Calculated properties

Y2Ni8GaAl [Cmmm]
functional: r2SCAN
remark: doubtful: it includes the strain energy of another functional's geometry
enthalpy of formation: -0.5 eV atom⁻¹

Se [C2/m], at 2 GPa
functional: TPSS
calculated bandgap: 0.0 eV
measured: Se (hexagonal selenium, P3121) at ambient pressure: band gap = 1.8 eV (quoted experimental value)

Sr2Mn2O5 [Pbam], spins alternating (100) planes
functional: PBE0
magnetization M: 0.0 μB/atom

MgCNi3 [Pm-3m], at 6 GPa
functional: PBE
volume per atom: 11 Å^3/atom